compound	space group	system	theory	remark	result	measured
Pb5SSe3Te	I4mm	-	hybrid DFT (HSE06)	-	computed smallest direct gap 0.828 eV	-
NaAgTa2N4 (sodium silver tantalum nitride)	P1	at 2 gigapascals	DFT (r2SCAN)	-	computed smallest direct gap 2.207 eV	-
α-N	Pa-3	at 1 GPa	r2SCAN+D3(BJ)	doubtful: the pseudopotential, basis or grid may have caused an error	computed smallest direct gap 7.503 eV	N2 (Pa-3): optical gap = 8.5 eV (film, 6 K, VUV absorption)
Sn2HfSSe5	P3m1	uniaxially strained by +1.5% along [1-100], zero transverse strain	HSE06+D3	-	computed smallest direct gap 1.745 eV; directional harmonic mean hole mass ⟨1/mh*⟩⁻¹ 0.519 m₀; strain energy per atom 1.998 meV/atom; uniaxial stress (tension positive) 1.696 GPa	-
C11H20As2O3	P1	-	MS1	-	computed smallest direct gap 3.472 eV	-
Sb2OS2	C2/m	-	r2SCAN+D3(BJ)	-	computed smallest direct gap 1.484 eV	-
beta-V2Zn2O7	C2/m	ε_biax = -1.5% in the (001) plane	HSEsol	-	computed smallest direct gap 4.055 eV	-
C6H6N4O2	P-1	ε_biax = -3% in the (001) plane	HISS	-	computed smallest direct gap 4.724 eV; directional harmonic mean hole mass ⟨1/mh*⟩⁻¹ 4.724 m₀	-